DFT results

Task: estimate the HSE06 result for monoclinic Sr<sub>4</sub>La<sub>4</sub>Al<sub>6</sub>HfWO<sub>24</sub> (C2/m).
Answer: scattering efficiency of the strongest Raman line above 50 cm⁻¹ in HSE06 94.4 10⁻⁹ per cm and steradian, scattering efficiency of all the Raman lines above 50 cm⁻¹, longitudinal ones aside, in HSE06 392.8 10⁻⁹ per cm and steradian, share of the strongest Raman line in the spectrum's area, in HSE06 24 % and highest vibration at Γ, without the longitudinal shift, in HSE06 935 cm⁻¹

Q: What does HSE06 give for CuCoO<sub>2</sub> delafossite?
A: The scattering efficiency of the strongest Raman line above 50 cm⁻¹ in HSE06 is 387.2 10⁻⁹ per cm and steradian, the scattering efficiency of all the Raman lines above 50 cm⁻¹, longitudinal ones aside, in HSE06 is 755.0 10⁻⁹ per cm and steradian, the share of the strongest Raman line in the spectrum's area, in HSE06 is 51 % and the highest vibration at Γ, without the longitudinal shift, in HSE06 is 752 cm⁻¹.

Task: estimate the HSE06 result for tetragonal BaZnPF (P4/nmm).
Answer: scattering efficiency of the strongest Raman line above 50 cm⁻¹ in HSE06 217.3 10⁻⁹ per cm and steradian, scattering efficiency of all the Raman lines above 50 cm⁻¹, longitudinal ones aside, in HSE06 815.0 10⁻⁹ per cm and steradian, share of the strongest Raman line in the spectrum's area, in HSE06 27 % and highest vibration at Γ, without the longitudinal shift, in HSE06 321 cm⁻¹

Task: estimate the HSE06 result for SrHfO3 (Pnma).
Answer: scattering efficiency of the strongest Raman line above 50 cm⁻¹ in HSE06 15.8 10⁻⁹ per cm and steradian, scattering efficiency of all the Raman lines above 50 cm⁻¹, longitudinal ones aside, in HSE06 98.0 10⁻⁹ per cm and steradian, share of the strongest Raman line in the spectrum's area, in HSE06 16 % and highest vibration at Γ, without the longitudinal shift, in HSE06 817 cm⁻¹

Task: estimate the HSE06 result for TeO2 (P212121).
Answer: scattering efficiency of the strongest Raman line above 50 cm⁻¹ in HSE06 466.4 10⁻⁹ per cm and steradian, scattering efficiency of all the Raman lines above 50 cm⁻¹, longitudinal ones aside, in HSE06 1630.7 10⁻⁹ per cm and steradian, share of the strongest Raman line in the spectrum's area, in HSE06 29 % and highest vibration at Γ, without the longitudinal shift, in HSE06 843 cm⁻¹
In the lab, TeO2 (P43212) shows a highest zone-centre phonon of 786 cm⁻¹ (single crystal, 85 K, Raman scattering).